AlB7N7P (Imm2, No. 44) by PBE+D3(BJ) (remark: doubtful) -> density of states within about 0.4 eV of the Fermi level 0.049 states/eV per atom
manganese diboride (P6/mmm, No. 191), (0001) biaxial strain, ε = +1.6% by GGA-PBEsol -> calculated band gap 0.00 eV; vs observed: unstrained MnB2 (P6/mmm): band gap 0 eV (a metal, no gap)
zinc-blende CdSe (F-43m), -1% biaxial strain in the (001) plane by r2SCAN+rVV10 -> volume 28.4 Å³ per atom; vs observed: unstrained CdSe (P63mc): volume 28.05 Å³/atom (diffraction)
CaF2 (Fm-3m), +2% biaxial strain in the (001) plane, other dimensions held by PBE0@PBE -> calculated smallest direct gap 10.24 eV; vs observed: unstrained CaF2 (Fm-3m): smallest direct gap 12.1 eV (far-UV reflectance)